formula, space group, case, observed, method, computed band gap [eV]
3R-MoSSe, "R3m, rhombohedral", "freestanding sheet, 1 layer", "MoSSe (Janus 1H monolayer, P3m1): optical gap = 1.75 eV (monolayer, 77 K, photoluminescence)", PBE+D3(BJ), 1.66
AsGaIn2N2, "P3m1, trigonal", -, -, PBE+D3(BJ), 0.00